Calculated properties

In experiments on Mn3Si (Fm-3m), the band gap is 0 eV (metallic, no gap). Calculations on Mn3Si (space group I-4, No. 82) with r2SCAN yield a calculated band gap of 0.0 eV. With r2SCAN, we obtain for Mn2FeRh4Sn (space group Pmmn) an energy of formation of -0.5 eV/atom. Calculations on Th2N2ClF (space group R-3m, No. 166) with r2SCAN+rVV10 yield a net moment of 0.0 μB/atom. Calculations on the (0 0 1) facet of CuY2CsSe4 (space group Cmcm, No. 63) with r2SCAN+rVV10 yield a surface energy of 0.5 J/m2. With r2SCAN, we obtain for Al2PtIr5Sc6CsTe2 (space group P-4m2, No. 115) a net moment of 0.0 μB/atom. Calculations on AlBe7AsTe7 (space group Pmm2, No. 25) (carriers: holes) with HSE06 with spin-orbit coupling where it matters, averaged at 300 K, over all directions yield a mean hole mass in HSE06 of 0.41 mₑ. Calculations on Ga8SbAs7 (space group F-43m, No. 216) with HSE06 yield a calculated band gap with spin-orbit coupling of 0.71 eV, a density of 5.28 g/cm³ and an energy above competing phases of 18 meV/atom. With r2SCAN+rVV10, we obtain for W2HgS4 (space group R3, No. 146) an energy of formation of -0.8 eV/atom. With r2SCAN, we obtain for AgPb2Nb3O10 (space group Imm2) a hole self-trapping energy of 0.40 eV and a depth of the self-trapped hole's level of 0.92 eV. With r2SCAN, we obtain for Mn4BAs2 (space group I4/mcm, No. 140) a density of 6.71 g/cm³, an energy above competing phases of 203 meV/atom, a cohesive energy of 3.79 eV/atom and a states at Fermi level of 0.62 per eV per atom. Calculations on Ga2Cs2TeSe3 (space group P1, No. 1) with r2SCAN yield a bulk modulus of 13 GPa. With r2SCAN, we obtain for Cu3PS4 (space group I-42m, No. 121) a density of 4.23 g/cm³, an energy above competing phases of 6 meV/atom and a cohesive energy of 3.73 eV/atom. With r2SCAN, we obtain for the (1 0 -1) facet of VNb10CrAsTe15 (space group Pm, No. 6) (slab: large) an adsorption energy of H by r2SCAN of -0.64 eV, an adsorption energy of N by r2SCAN of -0.94 eV and an adsorption energy of H less that of N by r2SCAN of 0.30 eV. With r2SCAN, we obtain for the (0 1 0) facet of Ti4Bi2O11 (space group C2/m, No. 12) a surface energy of 0.8 J/m2. Calculations on Sn2HgCa6Te9 (space group P-31m, No. 162) with r2SCAN yield a shear modulus of 20 GPa and a Young's modulus of 52 GPa. Calculations on the (11-20) facet of B82-AlZr2 with r2SCAN yield a surface energy of 1.8 J/m2. With r2SCAN, we obtain for Al2BeMgBaN4 (space group I4/m, No. 87) a calculated least direct gap of 2.78 eV. With r2SCAN, we obtain for La3AsN (space group R-3, No. 148) (remark: the magnetic order is undecided) a net moment of 0.3 μB/atom. With the study of adsorption in HSE06+D4 (starting from r2SCAN+rVV10's structures), we obtain for the (1 0 0) facet of ullmannite-type IrSbSe (space group P213, No. 198) (remark: at this coverage) an adsorption energy of H by HSE06+D4 of -0.74 eV. Calculations on the (1 0 0) facet of YCaSi2Te6 (space group P-1, No. 2) with r2SCAN+rVV10 yield a work function of 5.3 eV. With r2SCAN+rVV10, we obtain for Al6CsO2N5 (space group I-42m, No. 121) a volume of 13 Å³/atom. Calculations on CaSr2Li4Si2N6 (space group Cm, No. 8) with PBEsol ΔSCF, scaled to measurement yield an estimated energy of Ce³⁺'s lowest 4f-5d absorption of 1.79 eV. With r2SCAN+rVV10, we obtain for the (001) surface of Sc2HfTe2 (space group I4/mmm) a surface energy of 0.2 J/m2. Calculations on CuGdO3 (space group R-3c, No. 167) with r2SCAN+U, with faces that a learned potential relaxed and DFT didn't yield a formation energy of a 5 nm particle, from slabs that a learned potential relaxed and DFT didn't of -2.100 eV per atom. In the lab, BeSiN2 (Pna21) shows a volume of 8.36 Å³/atom (diffraction). Calculations on BeSiN2 (space group P-4m2) with r2SCAN yield a volume of 8 Å³/atom. Calculations on WLaBaLiO6 (space group P31c, No. 159) with HSE06 yield a volume of 14 Å³/atom. In the lab, InBO3 (R-3c) shows a band gap of 5.3 eV (calcite type, powder). Calculations on calcite-type InBO3 (space group R-3c, No. 167) with HSE06 yield a calculated band gap of 4.7 eV. With r2SCAN, we obtain for an interstitial H atom in Pt4Na3Ge4 (space group I-43m, No. 217) a change of the cell's net moment with one H atom added of 0.00 μB. Calculations on Nb2TaRbO8 (space group Cmcm, No. 63) with r2SCAN+rVV10 yield a volume of 15 Å³/atom. Calculations on the (1 1 2) facet of IrTa (space group P4/mmm, No. 123) with r2SCAN yield a surface energy of 2.8 J/m2. With r2SCAN+U, we obtain for FeYGe2O7 (space group C2/m, No. 12) a bulk modulus of 117 GPa. With HSE06, we obtain for Zn2PN3 (space group Cmc21, No. 36) a calculated least direct gap of 4.97 eV.